| crystal | symmetry | case | theory | remark | result | observed |
|---|---|---|---|---|---|---|
| Ag3Sn | P63/mmc | neutral interstitial N (N_{i}), supercell of 24 atoms | AM05 | - | density of states within about 0.4 eV of the Fermi level 0.291 states/eV per atom | - |
| BaAu2BiSb | P4/nmm | - | HSE06 | - | theoretical band gap 0.0 eV | - |
| MgZn4Se5 | I-4 | neutral native Se interstitial (Se_{i}), 30-atom simulation cell, with respect to the elemental phases | r2SCAN+D3(BJ) | - | formation energy 2.0 eV | - |
| IrNi4 | I4/m | - | PET-OMat-S (machine-learned potential) | - | lowest optical phonon at the zone centre (negative if imaginary) 164.0 cm⁻¹ | - |
| Fe14CoNi | I4/mmm | - | SevenNet-0 (machine-learned potential) | - | formation energy -0.1 eV/atom | - |
| nickel monoaluminide(11-20) surface | P3m1 | 6.8 Å thick film | PBEsol | - | work function 4.4 eV | NiAl (Pm-3m): work function = 4.8 eV (single crystal, (110) face) |
| Bi2AsS | R-3m | - | PBEsol | - | lowest optical phonon at the zone centre (negative if imaginary) 52.03 cm⁻¹ | - |
| Bi4As4Se8Te3S | Pm | - | r2SCAN+D3(BJ) | - | theoretical band gap 0.4 eV | - |
| Sn2SiGe4C | Pm | - | HSE06 | doubtful: it includes the strain energy of another functional's geometry | energy of mixing from Sn2Ge5C and Sn2Si5C in the Pm structure -14.59 meV/atom | - |
| SnGe7 | C2/m | neutral Ge vacancy (VGe) (site 1 of 5), supercell of 32 atoms | GFN1-xTB (tight binding) | - | density of states within about 0.4 eV of the Fermi level 0.275 states/eV per atom | - |
| Pb6CdTe7 | I4/mmm | neutral Pb vacancy (VPb) (site 3 of 3), 28-atom simulation cell, with respect to the elemental phases | mBEEF | doubtful: it includes the strain energy of another functional's geometry | formation energy 2.1 eV | - |
| Pd3Au3Cu2 | Immm | - | PET-MAD-S 1.6 (machine-learned potential) | - | volume 15 Å³/atom | - |
| YCu6O8Cl | Fm-3m | Cu-site Zn (ZnCu), substituted fraction x = 1/12 | r²SCAN | - | lattice constant a 9.196 Å; mean distance from the doped site to its 4 nearest neighbours 2.009 Å; change in volume per atom 0.828 % | - |
| LaYP2 | P4/mmm | neutral La vacancy, 32-atom cell, from the pure elements | r²SCAN | - | formation energy 7.6 eV | - |
| Mg2Sc2MnS6 | - | film with its surfaces parallel to the (110) planes, roughly 10 angstroms thick, using the ordered phase's crystallographic axes, outermost sulfur atoms replaced by oxygen | PBEsol | - | net magnetic moment 0.5 μB/atom | - |
| fluorite-type platinum dialuminide | Fm-3m | Pt-site Mn (MnPt), substituted fraction x = 1/8 | PBEsol | - | substitution energy 3.4 eV | - |
| vanadium digermanide | I4/mmm | neutral vanadium vacancy (Vac_{V}), supercell of 27 atoms | r²SCAN | - | density of states within about 0.4 eV of the Fermi level 0.580 states/eV per atom | - |
| CaV3O8(110) surface | C2/m | 4.7 Å thick film | vdW-DF2 | - | net magnetic moment 0.1 μB/atom | - |
| Ti3Te | Pm-3m | (111) surface, 14.1 Å film | HSE06 | - | work function 3.8 eV | - |
| Ti6ZnTe2(10-10) surface | P-62m | 18.3 Å thick film | PET-MAD-S 1.6 (machine-learned potential) | - | surface energy 1.4 J/m2 | - |
| ilmenite CdSnO3 | R-3 | - | r²SCAN | - | lattice constant a 5.490 Å; lattice constant c 15.06 Å | a = 5.454, c = 14.968 Å (ilmenite) |
| chalcopyrite cadmium tin arsenide | - | As-site O (OAs), 25% O-doped | HSE06 | - | theoretical gap between filled and empty levels 0.000 eV | - |
| Y4SnSbS2 | P2/m | - | rVV10 | - | density of states within about 0.4 eV of the Fermi level 0.354 states/eV per atom | - |
| SrSnS2(010) surface | Cm | 8.8 Å thick film | optB86b-vdW | - | electron affinity 2.9 eV | - |
| Hf2Nb2CN2(010) surface | Imm2 | 6.7 Å thick film | PET-OMAD-S (machine-learned potential) | - | surface energy 1.7 J/m2 | - |
| LiMgH3 | R-3 | (11-20) surface, 7.4 Å film | WC | - | theoretical smallest direct gap 3.477 eV | - |
| TiSn3S3Se5 | Pm | - | rVV10 | - | lowest optical phonon at the zone centre (negative if imaginary) 48.48 cm⁻¹ | - |
| InAlSe2 | C2/c | - | HSE06 | - | formation energy -0.8 eV/atom | - |
| Y3Pt2Si3 | Cmcm | (010) surface, 10.3 Å film | r²SCAN | - | work function 3.2 eV | - |
| CoPd3(11-20) surface | R-3m | 8.1 Å thick film | MS-B86bl | - | density of states within about 0.2 eV of the Fermi level 1.034 states/eV per atom; spin polarisation near the Fermi level -45.89 %; largest spin moment on one atom 2.180 μB | - |
| InGeS3 | - | In-site Zn (ZnIn) in a sheet, substituted fraction x = 1/8 | PBEsol | - | work function 6.2 eV | - |
| TaPtZn2 | P4mm | - | PET-OMat-S (machine-learned potential) | - | bulk modulus 140 GPa | - |